DFT results

[DFT (LDA)] (001)-oriented Sn2Ni3Sb2 surface in C2/m, 15.3 Å slab: work function = 4.60 eV
[MACE-MPA-0 (machine-learned potential)] SnZrGeSiO8 in P-1 (remark: doubtful: the cell and its end members may not have kept one structure): energy of mixing from SnGe2SiO8 and Zr2SnSiO8 in the P-1 structure = 8.736 meV/atom
[DFT (LDA)] Fe3Si (triiron silicide) in Fm-3m: density of states within about 0.2 eV of the Fermi level = 0.973 states/eV per atom, mean Fermi velocity = 1.897 10⁵ m/s, spin polarisation near the Fermi level = 13.26 %, largest spin moment on one atom = 2.400 μB [measured: ordered moment = 2.2 μB (D0_3 (AlFe3 type), for Fe, 0 K, C site)]
[DFT-PBE] AsP, two-dimensional (2D) nanosheet: electron affinity = 3.92 eV
[DFT-PBE] Cs2Au2Br3Cl3 in Fmm2, (110) surface, 4.0 Å film: surface energy = 0.07 J/m²
[mBJ] AlB2N3 in Imm2, carbon on the nitrogen site (C_{N}) (4-fold site), 1 out of 15: net spin moment of the cell = 1 μB, largest spin moment on one atom = 0.412 μB
[DFT-HSE06] (010)-oriented monoclinic dicopper tin trisulfide surface, 17.1 Å slab: ionization potential = 5.63 eV [measured: Cu2SnS3 (Cc): ionisation energy = 5.18 eV (powder, photoemission yield spectroscopy)]
[rev-vdW-DF2] SnHfS4 in P3m1, neutral sulfur monovacancy (V_{S}) (site 1 of 4), supercell size: 24 atoms, reference: pure elements: formation energy = 1.69 eV